DFT results

crystal  space group  system  experiment  functional  remark  result
Bi2Te3  P-3m1  -2% biaxial strain in the (0001) plane  unstrained Bi2Te3 (R-3m): hole mass 0.21 m_e (300 K)  GLLB-SC  -  hole mass (harmonic mean over directions) 0.532 m_e
Zr8C4O  P-4m2  +1.5% biaxial strain in the (001) plane  -  r²SCAN  -  volume 16.2 Å³ per atom
wadsleyite (Mg2SiO4)  Imma, #74  (001)-plane biaxial strain: +3.6%  unstrained Mg2SiO4 (forsterite, Pnma): band gap 8.7 eV (300 K, normal-incidence specular reflectance)  HSE  -  calculated smallest direct gap 6.251 eV
monoclinic Sn3GeSi8  Cm, #8  -0.75% [001] uniaxial strain  -  r²SCAN  -  longest distance from Sn to its first shell of neighbours 2.724 Å; mean transverse strain 0.137 %
orthorhombic NbOBr3  Aem2, #39  -  -  r2SCAN+D3(BJ)  doubtful  mean electron mass 2.63 electron masses
tetragonal LaMnTiSn2  I-4m2, #119  -  -  MS-PBEl  doubtful  density of states within about 0.2 eV of the Fermi level 0.712 states/eV per atom; spin polarisation near the Fermi level -27.59 %; largest spin moment on one atom 3.547 μB
Li2PbSnS2Se2  P-421m  -  -  HLE16  doubtful  hole mass (harmonic mean over directions) 1.016 m_e
tetragonal CdAu5Zn2  I4/mmm, #139  -  -  WC  -  density of states within about 0.2 eV of the Fermi level 0.296 states/eV per atom
thiourea (CH4N2S)  Pnma, #62  -1.2% [001] uniaxial strain  -  HSE06+D3  doubtful  hole mass (harmonic mean over directions) 1.303 m_e
In3Al3As4P2  Cm  at 2 GPa  -  HSE  -  calculated smallest direct gap 1.810 eV
triclinic C9H7N3OTe  P-1, #2  -  -  HSE06+D3  -  calculated band gap 2.54 eV
Ca2TaTiO6  R3  on the lattice of Ca2TaPbO6  -  PBEsol+DMFT  -  largest lasting moment of a d shell in the paramagnet 0.936 μB; largest instantaneous moment of a d shell 1.334 μB
orthorhombic FePd  Pmma, #51  -  -  EAM (force field)  without LO-TO splitting  top optical phonon 231 cm⁻¹
orthorhombic FePd3  Pmmn, #59  parallel spin alignment  FePd3 (Pm-3m): saturation moment per atom 1.09 μB (experimental moment per formula unit)  WC  -  net moment 1.05 μB per atom
tetragonal Nb2CoZn  P4/mmm, #123  -  -  PET-OMat-S (machine-learned potential)  -  volume 15.3 Å³ per atom
orthorhombic LiAuSe  Cmcm, #63  -  -  GGA-PBEsol  -  lowest optical phonon at the zone centre (negative if imaginary) 28.84 cm⁻¹
trigonal ordered CdS0.25Te0.75  P3m1, #156  -  -  HSE  -  calculated band gap 1.14 eV
tetragonal Sr2ZnF6  I4/mmm, #139  -  -  GGA-PBEsol  -  volume 13.6 Å³ per atom
orthorhombic LaYO3  Imma, #74  -  -  mBJ  doubtful  mean electron mass 3.42 electron masses
In3GaN3Sb  Amm2  -  -  HSE  -  calculated band gap 0.00 eV
trigonal Cd2Zn4S5Te  P3, #143  (0001)-plane biaxial strain: -4.5%  -  r²SCAN  -  lattice constant a 6.633 Å; lattice constant c 6.743 Å; density 5.005 g/cm³; mean distance to the nearest neighbour 2.355 Å; shortest distance from Cd to its first shell of neighbours 2.490 Å; longest distance from Cd to its first shell of neighbours 2.770 Å
SbNS2F6  C2/m  at 1 GPa  -  r2SCAN+D3(BJ)  -  calculated smallest direct gap 2.740 eV
monoclinic HfTiW2C3  Cm, #8  -  -  RPA@r2SCAN  -  energy of formation -0.54 eV per atom
tetragonal Sr2Zn3Ga4Si  P-4m2, #115  under biaxial strain of +1.6% in the (001) plane, other dimensions fixed  -  GGA-PBEsol  -  mean in-plane stress, positive in tension 1.886 GPa